## trigonal Cr$_{2}$InScO$_{8}$ (#164)
HSE results
theoretical smallest direct gap: 2.068 eV

## monoclinic Bi$_{2}$MgO$_{4}$ (#12), at 6 GPa
r2SCAN0+SOC results
theoretical smallest direct gap: 4.298 eV

## trigonal GaPbInF$_{6}$ (#149), on the lattice of InCdGaF6
SOGGA11-X results
theoretical smallest direct gap: 5.518 eV
median energy of the optical transitions: 10.11 eV

## trigonal Bi$_{2}$ZnS$_{4}$ (#164)
HSE06+D3 results
theoretical smallest direct gap: 1.247 eV

## BaSiH6 (Fm-3m)
rSCAN results
theoretical smallest direct gap: 3.446 eV

## triclinic C$_{9}$H$_{5}$N (#2), +3% biaxial strain in the (010) plane, other dimensions held
HSE06+D3(BJ) results
theoretical smallest direct gap: 3.922 eV
hole mass (harmonic mean over directions): 3.419 m_e

## orthorhombic ScCsSe$_{2}$ (#71), at 8 GPa
r²SCAN results
theoretical smallest direct gap: 1.524 eV

## cubic InSrBaSbO$_{6}$ (#216)
mBEEF results
theoretical smallest direct gap: 1.657 eV

## monoclinic ordered LaTa$_{0.5}$Nb$_{0.5}$O$_{4}$ (#5), +1.6% biaxial strain in the (100) plane, other dimensions held
HSE results
theoretical smallest direct gap: 5.584 eV

## Sr2GeO2Te2 (C2/m)
HSE results
theoretical smallest direct gap: 1.453 eV

## hexagonal CrGe$_{2}$ (#180)
LC-ωPBE results
theoretical smallest direct gap: 5.368 eV

## CsAg2P (I41/amd)
ωB97X results
theoretical smallest direct gap: 5.453 eV

## cubic CoNbSi (#216)
WC results
theoretical smallest direct gap: 1.140 eV

## Mg3N2 (P-3m1), +1.5% biaxial strain in the (11-20) plane
HSE results
theoretical smallest direct gap: 2.700 eV
hole mass (harmonic mean over directions): 0.457 m_e
energy relative to the unstrained cell: 3.337 meV/atom
mean in-plane stress, positive in tension: 3.079 GPa
experimental value: unstrained Mg3N2 (anti-bixbyite, Ia-3): band gap 2.8 eV

## FeSbSe (P21/c), -1.2% biaxial strain in the (001) plane
HSE results
theoretical smallest direct gap: 1.529 eV
energy relative to the unstrained cell: 4.841 meV/atom
mean in-plane stress, positive in tension: -3.693 GPa

## powellite (MoCaO$_{4}$), at 8 GPa
HSE results
theoretical smallest direct gap: 4.999 eV
experimental value: MoCaO4 (I41/a) at ambient pressure: band gap 3.87 eV (powder, optical band gap)

## orthorhombic ordered Hf$_{0.75}$Ti$_{0.25}$O$_{2}$ (#47), at 1.5 GPa
HSE results
theoretical smallest direct gap: 3.184 eV

## monoclinic C$_{4}$H$_{4}$N$_{6}$S$_{2}$ (#15)
DSH results
theoretical smallest direct gap: 6.377 eV

## K3Mg2F7 (I4/mmm)
LAK results
theoretical smallest direct gap: 7.653 eV

## rhombohedral ordered Cd$_{0.875}$Hg$_{0.125}$S$_{0.875}$Se$_{0.125}$ (#160), -1% uniaxial strain along [0001]
HSE results
theoretical smallest direct gap: 1.148 eV

## cubic Zn$_{4}$P$_{6}$N$_{12}$S (#217)
evGW0@r2SCAN results
theoretical smallest direct gap: 6.333 eV

## orthorhombic Pb$_{2}$Sn$_{2}$GeSTe$_{4}$ (#44), +0.5% biaxial strain in the (001) plane
GGA-PBEsol results
theoretical smallest direct gap: 0.553 eV

## tetragonal PbSr$_{4}$O$_{5}$ (#79)
GGA-PBEsol results
theoretical smallest direct gap: 2.966 eV

## tetragonal Cd$_{5}$Hg$_{2}$S$_{7}$ (#119)
optB88-vdW results
theoretical smallest direct gap: 0.433 eV

## C4H4Br2HgN2 (C2/c)
DD-PBE0 results
theoretical smallest direct gap: 4.068 eV

## triclinic C$_{7}$H$_{5}$Br$_{2}$NO$_{2}$ (#2), +1.5% uniaxial strain along [001]
MN12-SX results
theoretical smallest direct gap: 3.836 eV

## α-PbO (P4/nmm), +1% uniaxial strain along [100]
rVV10 results
theoretical smallest direct gap: 1.968 eV
experimental value: unstrained PbO (P4/nmm): smallest direct gap 2.84 eV (300 K, optical absorption)

## monoclinic ordered MgCu$_{2}$Si$_{0.5}$Ge$_{0.5}$S$_{3}$Se (#8), at 5 GPa
r²SCAN results
theoretical smallest direct gap: 1.423 eV

## greenockite (CdS), -0.5% uniaxial strain along [1-100]
HSE results
theoretical smallest direct gap: 2.184 eV
hole mass (harmonic mean over directions): 0.405 m_e
energy relative to the unstrained cell: 0.161 meV/atom
uniaxial stress, positive in tension: -0.270 GPa
experimental value: unstrained CdS (P63mc): band gap 2.42 eV, hole mass 0.8 m_e (300 K)

## triclinic MnMg$_{2}$N$_{3}$ (#2), -3% uniaxial strain along [001]
HSE results
remark: doubtful: the step to a band edge, which was taken from another method's bands, may not hold here
theoretical smallest direct gap: 2.080 eV

## tetragonal Sn$_{2}$PbCaO$_{6}$ (#123)
mBJ results
theoretical smallest direct gap: 3.885 eV

## rhombohedral ordered Sc$_{0.4}$Al$_{0.4}$Ga$_{0.2}$N (#166)
evGW0@r2SCAN results
theoretical smallest direct gap: 3.729 eV